Simulation summary

HSE06@PBE run on Sb2Se3 (Pnma, orthorhombic), +0.75% biaxial strain in the (100) plane finished: calculated direct gap Eg,dir = 1.257 eV; vs observed: unstrained Sb2Se3 (orthorhombic, Pnma): smallest direct gap 1.17 eV (298 K)
HSE06@PBE run on NbTaLi2O6 (R3, rhombohedral), +2% uniaxial strain along [0001], other dimensions held finished: calculated direct gap Eg,dir = 5.437 eV
r2SCAN+rVV10 run on massicot (PbO) finished: calculated direct gap Eg,dir = 2.481 eV; vs observed: PbO (P4/nmm): smallest direct gap 2.84 eV (300 K, optical absorption)
GGA-PBEsol run on Sn3Ge3N8 (P-6, hexagonal), -1% biaxial strain in the (0001) plane finished: calculated direct gap Eg,dir = 0.829 eV
HSE06@PBE run on HfSnO4 (Cmmm), +4.5% shear strain between [010] and [001] finished: calculated direct gap Eg,dir = 4.165 eV
GGA-PBEsol run on GeSi7 (Pmm2), at 3 GPa finished: calculated direct gap Eg,dir = 0.480 eV
HSE06@PBE run on Al2GaAs3 (I-4m2, tetragonal), -1% biaxial strain in the (001) plane finished: calculated direct gap Eg,dir = 1.895 eV
HSEsol run on SnSSe, two-dimensional crystal finished: calculated direct gap Eg,dir = 1.156 eV
GLLB-SC run on GaPO4 (I-4, tetragonal) finished: calculated direct gap Eg,dir = 8.713 eV; vs observed: GaPO4 (P3121): band gap 7.1 eV
GGA-PBEsol run on Zn2CdMgO4 (Amm2, orthorhombic) finished: calculated direct gap Eg,dir = 0.650 eV
r2SCAN+rVV10 run on Li4Cl3Br (R-3m), at 2 GPa finished: calculated direct gap Eg,dir = 6.054 eV
HSE03 run on Ga4PAs3 (Cm) finished: calculated direct gap Eg,dir = 1.177 eV; vs observed: Ga4PAs3 (alloy, F-43m): band gap 1.72 eV (film, photoluminescence)